Computed values

compound	space group	case	theory	remark	result	experimental value
rhombohedral LiYS<sub>2</sub>	No. 166	-	r²SCAN	-	magnetic moment 0.00 μB per atom	-
rhombohedral Ba<sub>2</sub>Sr<sub>2</sub>Pd<sub>11</sub>Cd<sub>2</sub> (0001) surface	No. 166	-	r²SCAN	-	surface energy 0.30 J/m²	-
lautite (CuAsS)	-	-	HSE06	-	computed least direct gap 0.95 eV	-
Sr3Zr2O7	I4/mmm	-	r²SCAN	-	shear modulus 80 GPa; Young's modulus 202 GPa	-
CuAl2-type Cr<sub>2</sub>B (101) surface	-	spin-paired calculation	PBE	-	work function 4.22 eV	Cr2B (phase not stated): work function = 2.46 eV (thermionic emission)
orthorhombic LaOBr	No. 63	-	r2SCAN+D4	-	volume 25.1 Å³ per atom	LaOBr (P4/nmm): volume = 21.07 Å³/atom (diffraction)
TlCuBeSe2	Cmme	-	r2SCAN with spin-orbit coupling	-	band gap with spin-orbit coupling in r2SCAN 0.75 eV	-
tetragonal ZrAlSb (001) surface	No. 129	-	PET-MAD	-	transition-state energy for splitting H2 by a learned potential, which relaxed the structures 1.48 eV; adsorption energy of whole H2 by a learned potential, which relaxed the structures -0.17 eV; energy of H2's fragments side by side by a learned potential, which relaxed the structures 0.60 eV	-
orthorhombic SrLa<sub>3</sub>Ga<sub>4</sub>Al<sub>2</sub>	No. 38	-	r²SCAN	-	formation energy -0.60 eV per atom	-
tetragonal CsY<sub>2</sub>Pb<sub>2</sub>	No. 139	-	PBE	-	density 5.88 g/cm³; energy above competing phases 308 meV/atom; cohesive energy 3.15 eV/atom; states at Fermi level 0.98 per eV per atom	-
Si: the Si(001) surface with 3 N and 2 H added, structure 6e6f18	-	-	r²SCAN	-	energy from the start -2.97 eV	-
rhombohedral Rb<sub>2</sub>ThB<sub>6</sub>O<sub>12</sub>	No. 148	-	r2SCAN+rVV10	-	volume 13.4 Å³ per atom	-
cubic TaTc	No. 221	-	PBE	-	magnetic moment 0.00 μB per atom	-
rhombohedral SrMnO<sub>4</sub>(NO<sub>3</sub>)	No. 160	-	r2SCAN+rVV10	-	volume 16.5 Å³ per atom	-
CoSi2 on Si, type B, doped to 3 × 10²⁰ cm⁻³	-	-	VASP (PBE)	-	Fermi level's depth in the slab's own bands 0.00 eV; log10 of the p-type contact resistivity -8.97 Ω cm²	-
tetragonal Na<sub>2</sub>SrGeO<sub>4</sub>	No. 114	-	r²SCAN	-	formation energy -2.22 eV per atom	-
orthorhombic CdInBr<sub>3</sub>	No. 62	-	HSE06	-	magnetic moment 0.00 μB per atom	-
hexagonal GdZnGa	No. 187	-	r²SCAN	-	magnetic moment 2.53 μB per atom	-
In2ZrBr6	P4/mnc	-	r2SCAN+rVV10	-	volume 31.4 Å³ per atom	-
trigonal Ni<sub>3</sub>Sb<sub>3</sub>Te	No. 156	-	r²SCAN	-	formation energy -0.22 eV per atom	-
tetragonal YRu<sub>2</sub>P<sub>2</sub>	No. 139	-	LDA	-	density 7.83 g/cm³; states at Fermi level 0.36 per eV per atom	-
HF in the presence of O=C(O)C(Cl)(Cl)Cl at 6000 Pa and 250 °C	-	-	B3LYP-D3(BJ)	the pressure is the additive's, beside 1,000 Pa of HF	helper's saddle energy on nitride -0.45 eV; helper's saddle energy on oxide 0.22 eV	-
(111)-oriented germanium with a mixed monolayer (⅓ H, ⅔ CH<sub>3</sub>) under an applied strain of −0.5%	-	-	PBEsol	counted from the hydrogen-terminated face	added surface stress 0.0176 N/m	-
hexagonal LaZrOs<sub>4</sub>	No. 186	-	PBE	-	volume 18.2 Å³ per atom	-
CaPb(OH)4	P2/m	-	r2SCAN+rVV10	-	formation energy -1.56 eV per atom	-
cubic Sr<sub>2</sub>NiFeO<sub>6</sub>	No. 225	-	r2SCAN+U	-	formation energy -1.99 eV per atom	-
pyrochlore NaSbO<sub>3</sub>	-	-	r²SCAN	-	formation energy -1.75 eV per atom	-
silicon (dopant: boron, concentration: 10^19.2 atoms/cm³, growth temperature: 1100 °C)	-	-	VASP (PBEsol)	-	log10 of the holes per cm³ 19.20; acceptor level 0.0263 eV; log10 of the compensating charge per cm³ 12.33; supersaturation -0.275 eV	-
B(C(F)(C(F)(F)F)C(F)(F)F)2Cl, 100 °C	-	-	PySCF (B3LYP, small basis)	-	saddle energy on oxide 0.37 eV; reaction energy on oxide -0.61 eV	-
(111) surface of iridium at 100 °C	-	-	our DFT code (PBE)	-	d-band centre -2.40 eV; lowest exchange energy with the second layer 0.00 eV; CO adsorption energy -1.93 eV; M-CO stretch of atop CO 524 cm⁻¹; C-O stretch of atop CO 2048 cm⁻¹	-
cubic MgRhSb	No. 216	-	r²SCAN	-	density 6.93 g/cm³; energy above competing phases 31 meV/atom; cohesive energy 3.81 eV/atom; states at Fermi level 0.56 per eV per atom	-
orthorhombic BaSrMgGe<sub>2</sub>	No. 38	-	r²SCAN	-	computed band gap 0.00 eV	-